Simulation summary

crystal, space group, system, functional, remark, result, observed
intermetallic CrFeCoGa, F-43m, -, PBEsol+DMFT, -, largest lasting moment of a d shell in the paramagnet 1.559 μB; largest instantaneous moment of a d shell 2.441 μB; mass enhancement of the quasiparticles 2.530, -
intermetallic PtPdCu2, -, "(110)-oriented slab, ~8 Å thick, outermost Cu replaced by Ag", r2SCAN, -, density of states within about 0.2 eV of the Fermi level 0.963 states/eV per atom, -
intermetallic MnPdCo6, P-6m2, -, OFR2, doubtful: it includes the strain energy of another functional's geometry, energy of formation 0.1 eV/atom, -
MgBePb2As4, I-4, -, mBEEF, -, energy of formation -0.2 eV/atom, -
CmCl3(0001) surface, P6_3/m, d_slab = 4.1 Å, r2SCAN+SOC, -, electron affinity 4.0 eV, -
magnesium yttrium copper silicide (Mg3Y3CuSi2), P-62m, "neutral Cu-on-Y antisite, 27 atoms/cell", OFR2, -, density of states within about 0.4 eV of the Fermi level 0.353 states/eV per atom, -
Al2Ge2O7, Fd-3m, -, HSE06, -, density 5.133 g/cm³; mean distance to the nearest neighbour 1.888 Å; lattice constant a 9.304 Å; mean distance from Al to its 2 nearest neighbours 2.014 Å, -
intermetallic MgYAuCu(110) surface, F-43m, d_slab = 7.1 Å, r2SCAN, -, surface energy 1.1 J/m2, -
cubic perovskite BaMoO3, Pm-3m, "Mn replacing Mo, 1 out of 8", r2SCAN+rVV10, -, density of states within about 0.4 eV of the Fermi level 0.356 states/eV per atom; net spin moment of the cell 6.803 μB; largest spin moment on one atom 4.150 μB, -
P3SbTi, Pm, -, PBEsol, -, energy of formation -0.3 eV/atom, -
titanium molybdenum germanide (Ti2MoGe6), C222, "(001) facet, d_slab = 13.4 Å", rMS-RPBEl, -, work function 3.8 eV, -
intermetallic Ni2Cu4Al9, P-3m1, "neutral Cu vacancy (next to 8 Al and 3 Cu), 45 atoms/cell", BLYP, -, density of states within about 0.4 eV of the Fermi level 0.224 states/eV per atom, -
barium gold antimonide (Ba2AuSb), -, "(110)-oriented slab, approximately 12 Å thick, indexed in the ordered unit cell, with Bi on the outermost Sb sites", r2SCAN, -, ionization energy 3.1 eV, -
intermetallic NbRhNi(100) surface, Amm2, d_slab = 5.8 Å, HSE06, -, work function 4.3 eV, -
potassium sodium vanadium oxide (KNa2VO4), I-42m, "(100) facet, d_slab = 8.6 Å", GW (G₀W₀@PBEsol), -, theoretical smallest direct gap 6.347 eV, -
Ge3Si2Sn3, Pmm2, "Pb replacing Sn (next to 4 Si), 1 out of 12", r2SCAN+rVV10, -, substitution energy 0.6 eV, -
Hf3Zr4N7, R3, "P substituting for N (site 2 of 3), 1 in 14", SCAN, doubtful: it includes the strain energy of another functional's geometry, substitution energy 3.4 eV, -
Pb3S3SeSn(11-20) surface, R3m, d_slab = 6.3 Å, LDA, doubtful: the cell's symmetry or starting geometry may have kept it from a lower structure, ionization energy 4.7 eV, -
tavorite-type FFeLiO4S, -, "Te replacing S, 1 out of 4", PBEsol, -, substitution energy 1.6 eV, -
barium monoaluminate, C2, -, LDA, -, volume 14 Å³/atom, BaAl2O4 (P6322): volume = 14.82 Å³/atom (diffraction)
Ag2GeSiSr(100) surface, I4mm, d_slab = 6.6 Å, r2SCAN+rVV10, -, work function 3.9 eV, -
Ge2MgO7Zr, C2, "neutral O vacancy (site 3 of 4), relative to the pure elements, supercell of 33 atoms", HSE06, -, defect formation energy 3.1 eV, -
CaLa3Pt2Si2, Pm, -, r2SCAN, -, density of states within about 0.4 eV of the Fermi level 0.682 states/eV per atom; shear modulus (Hill average) 22.15 GPa; Young's modulus (Hill average) 60.28 GPa; highest zone-centre vibration of the computed cell 303.4 cm⁻¹; energy of mixing from Ca2PtSi and La2PtSi in the P21/m structure -1.532 meV/atom; Poisson's ratio (Hill average) 0.361, -
calcium hafnium sulfide (CaHf4S8), R-3m, -, HISS, -, density of states within about 0.4 eV of the Fermi level 0.272 states/eV per atom, -